First-principles data

1. indium antimonide, slab cut parallel to the (110) plane, thickness ~9 Å, P replacing the outermost Sb atoms: r²SCAN+rVV10 ionization potential 5.06 eV
2. SrH4O3 in Pmc21, Y substituting for Sr, 1 in 4: PBE+D3(BJ) (remark: doubtful) net spin magnetic moment per cell 0.469 μB, largest atomic spin magnetic moment 0.017 μB
3. (1 1 0)-oriented antifluorite lithium oxide surface, film 8.2 angstroms in thickness: HSE06@PBE ionization potential 6.13 eV
4. Cu3Ga in P63/mmc, neutral H interstitial defect, 24-atom supercell: DFT (PBE) largest displacement magnitude among host-lattice atoms 0.162 Å
5. LaYTa2O8 in Cm: SevenNet-0 (machine-learned potential) maximum zone-centre vibrational frequency of the computational cell 805.6 1/cm, enthalpy of mixing ΔH_mix from the C2/m end members LaTaO4 and YTaO4 10.37 meV atom⁻¹
6. BaZnOS in Cmcm, (100) surface, 7.8 Å film: optB88-vdW electron affinity 2.02 eV
7. Au2InGa2, slab cut parallel to the (0001) plane, thickness: approx. 13 Å, indexing: ordered cell, substitution: Al for outermost Ga: DFT (LDA) mean density of states in a window of roughly ±0.2 eV centred on E_F 0.370 states/eV per atom
8. Cd2P3Cl in C2/c, (001) surface, 11.3 Å film: HSE06@PBE calculated smallest direct gap 0.539 eV
9. RbLaO2 in R-3m, substitutional P impurity at the O site, sublattice concentration 1/14: DFT (PBE) (remark: doubtful) largest atomic spin magnetic moment 0.315 μB
10. Mo3CrN4 in P-6m2, (11-20) surface, 7.0 Å film: DFT (PBEsol) (remark: doubtful) average nearest-neighbor distance 2.026 Å, slab thickness between the outermost nuclei 5.589 Å, minimum distance between any two atoms 1.875 Å
11. Ti3CN2 in P-3m1, neutral Ti vacancy defect (next to 3 C and 3 N), 24 atoms per supercell, pure elements as reference: DFT (PBE) energy of formation 5.29 eV
12. ordered ScAl0.25Ga0.75O3 in R3: DFT (PBEsol) ρ 4.798 g/cm^3, average nearest-neighbor distance 1.975 Å, unit-cell edge length a 5.131 Å, lattice parameter c 27.69 Å, average distance d_avg from Al to the 6 nearest atoms 1.952 Å, average distance d_avg from Ga to the 6 nearest atoms 2.027 Å
13. Al3Ge in P63/mmc: DFT (PBEsol) mean density of states in a window of roughly ±0.4 eV centred on E_F 0.450 states/eV per atom
14. Ba2Sr3Ta2Nb2O15 in P3m1: vdW-DF (remark: doubtful: it includes the strain energy of another functional's geometry) enthalpy of mixing ΔH_mix from the P-3m1 end members Ba5Ta2Nb2O15 and Sr5Ta2Nb2O15 5.102 meV atom⁻¹
15. Pt3Pd2Ni3Si4 in Pm, Ga substituting for Si (next to 2 Ni, 1 Pd and 4 Pt), 1 in 8: DFT (r2SCAN) substitution energy 0.37 eV
16. (11-20)-oriented cobalt aluminide surface in R-3m, film 5.4 angstroms in thickness: DFT (PBEsol) total magnetic moment per atom 0.39 μB per atom
17. (0 1 0)-oriented KYC4 surface in C2/m, film 7.7 angstroms in thickness: DFT (PBE) average nearest-neighbor distance 1.745 Å, slab thickness between the outermost nuclei 6.396 Å, minimum distance between any two atoms 1.262 Å
18. HfGeO4 in I41/a, (001) surface, 7.8 Å film: DFT (PBE) γ_surf 0.97 J/m^2
19. Ta2O5 in Cmmm, (010) surface, 6.5 Å film: PBE0@PBE calculated VBM–CBM gap 4.49 eV [observed: Ta2O5 (phase not stated): band gap = 4.0 eV (n-type)]
20. Co in Fm-3m: DFT (PBEsol) mean density of states in a window of roughly ±0.2 eV centred on E_F 1.127 states/eV per atom, average v_F 3.813 10⁵ m/s, spin polarization near the Fermi level -73.45 %, largest atomic spin magnetic moment 1.700 μB [observed: Co (cubic close-packed (fcc), nanocrystalline, Fm-3m): ordered moment = 1.8 μB (film, 21.6 nm, for Co, 300 K, SQUID magnetometry)]
21. GeSb2SeTe3, Sn substituting for Sb (site 2 of 2) in a sheet, under +1% of biaxial strain in its plane, 1 in 8: DFT (PBEsol) (remark: doubtful) workfunction 4.77 eV
22. (0 0 1)-oriented orthorhombic palladium monosilicide surface, film 12.1 angstroms in thickness: DFT (LDA) mean density of states in a window of roughly ±0.2 eV centred on E_F 0.427 states/eV per atom
23. rock-salt ZrC in Fm-3m, (110) surface, 5.0 Å film: DFT (PBE) calculated VBM–CBM gap 0.00 eV
24. Hf3TaS3Se5 in Pm, two-dimensional crystal, 2 layers thick: MS2 workfunction 5.23 eV